[DFT (PBEsol)] KLiBeTe2 in P3m1: average volume per atom = 26.4 A^3/atom
[r2SCAN meta-GGA] sphalerite (zinc sulphide): average volume per atom = 19.5 A^3/atom; vs experimental value: volume = 19.84 Å³/atom (diffraction)
[r2SCAN meta-GGA] CaAl3Ge in Cm: average volume per atom = 20.4 A^3/atom
[MS2] In2Ga2AsSbP2 in Pm: average volume per atom = 25.5 A^3/atom
[r2SCAN meta-GGA] MgTiCuZn in F-43m, +2% (110) biaxial strain: average volume per atom = 15.5 A^3/atom
[HSE06 hybrid DFT] Pd4Zn2InSn in P4/mmm: average volume per atom = 16.0 A^3/atom
[SCAN+rVV10] AlB2N3 in Cm: average volume per atom = 8.5 A^3/atom
[DFT (PBEsol)] Sc4La3GaO12 in P-1: average volume per atom = 13.5 A^3/atom
[r2SCAN meta-GGA] chalcopyrite ZnSiP2 in I-42d, -1% biaxial strain in the (100) plane: average volume per atom = 18.7 A^3/atom
[HSE03] BaSr2Y in P4/mmm: average volume per atom = 50.6 A^3/atom
[DFT-LDA] Cu4Ni2Sn3Sb3 in R32: average volume per atom = 17.5 A^3/atom
[MACE-MPA-0 (machine-learned potential)] half-Heusler ScAuSn in F-43m, at a pressure of 4 GPa: average volume per atom = 22.2 A^3/atom; vs experimental value: ScAuSn (F-43m) at ambient pressure: volume = 22.04 Å³/atom (diffraction)
[HISS] MgGa2GeN4 in Pmm2: average volume per atom = 11.4 A^3/atom
[PET-OMat-S (machine-learned potential)] MgZn5 in P-62m: average volume per atom = 16.0 A^3/atom
[r2SCAN meta-GGA] TaMoSi in P-62m: average volume per atom = 15.2 A^3/atom
[MS1] Zr2TiZn in P4/mmm: average volume per atom = 19.5 A^3/atom
[r2SCAN+D3(BJ)-ATM] Zr2SSeTe2 in P3m1, uniaxial [11-20] strain of -0.5%: average volume per atom = 27.7 A^3/atom
[HSE06 hybrid DFT] LuSbO4 in I4_1/a: average volume per atom = 12.1 A^3/atom
[DFT (PBEsol)] aluminum selenide in Cc, +2% (001) biaxial strain: average volume per atom = 25.4 A^3/atom; vs experimental value: unstrained Al2Se3 (Cc): volume = 24.63 Å³/atom (diffraction)
[r2SCAN+D3(BJ)] HfZr2Pd in P4/mmm: average volume per atom = 20.1 A^3/atom
[HSE06 hybrid DFT] Mg2AlNbO6 in Fm-3m: average volume per atom = 10.7 A^3/atom
[r2SCAN meta-GGA] MgLu2GeO6 in R3, -2.4% (0001) biaxial strain: average volume per atom = 10.8 A^3/atom
[HSE06+D3] hexabromodisilane in R-3, at a pressure of 2 GPa: average volume per atom = 29.9 A^3/atom; vs experimental value: SiBr3 (C2/m) at ambient pressure: volume = 33.76 Å³/atom (173 K, diffraction)
[DFT (PBEsol)] Mg2Si2PSb3 in C2: average volume per atom = 27.2 A^3/atom